Crystal; Symmetry; Case; Method; Remark; Result; lab value
cubic KIn2Ga; #216; -; TPSS; -; average volume per atom 26.6 A^3/atom; -
Ni2Cu2AlIn3; I4mm; -; SevenNet-0 (machine-learned potential); -; average volume per atom 15.5 A^3/atom; -
tetragonal WO3; #130; -; PBE; -; "length of lattice vector a 5.341 angstrom; lattice parameter c 7.969 angstrom; ρ 6.775 g/cm^3; mean NN distance 1.842 angstrom; min. internuclear distance 1.769 angstrom"; "a = 5.288, c = 7.863 Å (diffraction); WO3 (P21/c): density = 7.16 g/cm³"
MgPbZr2S6; Pm; neutral Pb interstitial, 30-atom cell; GLLB-SC; -; theoretical E_gap (HOMO-LUMO) 1.067 eV; -
Al2InB3N6; P31m; -; PBEsol; doubtful: the cell and its end members may not have kept one structure; AlBN2–InBN2 mixing energy (P3m1 endmembers as reference) 11.23 meV atom⁻¹; -
Co2Cu3; Immm; (001) surface, 18.9 Å film; LDA; -; "D(E) averaged from about 0.2 eV below to about 0.2 eV above E_F 0.930 states/eV per atom; spin polarization near the Fermi level -63.27 %; maximum spin magnetic moment on a single atom 1.691 μ_B"; -
Ca3SnSe4; Pmmm; neutral F interstitial, 32-atom cell; r2SCAN; -; maximum change in position of a host atom 0.364 angstrom; -
SiO2; -; thin (001)-oriented layer, around 9 angstroms thick, outermost oxygen swapped out for sulfur; PBE0@PBE; -; E_vac − E_CBM 3.34 eV; -
triclinic Ti3CN2; #2; As_N (site 3 of 3), 1 of 12 replaced; r2SCAN; doubtful: two programs disagree under PBEsol; substitution energy 5.32 eV; -
1T-SnSe2; -; two-dimensional crystal, 3-layer; PBE+D3; -; E_vac − E_CBM 5.39 eV; SnSe2 (P-3m1): electron affinity = 5.18 eV (n-type)
hexagonal WMoS2Se2; #187; Cr_Mo, 1 of 4 replaced; PBE+D3(BJ); doubtful; "length of lattice vector a 3.202 angstrom; lattice parameter c 12.38 angstrom; mean dopant-site bond length (CN = 6) 2.336 angstrom; ΔV/V (per-atom volumes) -1.075 %"; -
orthorhombic K2Au2GeSe4(001) slab; #70; 11.8 Å thick film; r2SCAN; -; E_vac − E_CBM 3.31 eV; -
tetragonal GeSi4C5; #82; Sb_Ge, 1 of 4 replaced; rSCAN; doubtful: it includes the strain energy of another functional's geometry; substitution energy 2.98 eV; -
rhombohedral MnCu; #166; -; PBE; not the ground state; "D(E) averaged from about 0.2 eV below to about 0.2 eV above E_F 1.038 states/eV per atom; Fermi-surface average of v_F 3.265 10⁵ m/s; spin polarization near the Fermi level -31.80 %; maximum spin magnetic moment on a single atom 2.577 μ_B"; -
rhombohedral TaV2Co6Ni3; #166; -; WC; -; "D(E) averaged from about 0.4 eV below to about 0.4 eV above E_F 0.869 states/eV per atom; spin polarization near the Fermi level -16.59 %; maximum spin magnetic moment on a single atom 0.409 μ_B"; -
orthorhombic Ge5Si(010) slab; #44; 12.1 Å layer with hydrogen surface passivation; LDA; -; ionization potential 4.44 eV; -